First-principles data

Q: What does HSE06 give for In2Cu2Co (P3m1) (pressurized to 4 GPa)?
A: The density of states within about 0.2 eV of the Fermi level is 0.290 states/eV per atom.

Q: What does PBEsol give for Ba2SeTe (P4/mmm)?
A: The volume is 39 Å³/atom.

Q: What does vdW-DF2 give for LiBS2 (I-42d) (remark: without LO-TO splitting)?
A: The top optical phonon is 620 cm-1.

Task: estimate the PET-OMAD-S (machine-learned potential) result for GaSb (R-3m).
Answer: energy of formation -0.1 eV/atom
Experiment gives GaSb (F-43m) a formation enthalpy of -41.9 kJ/mol.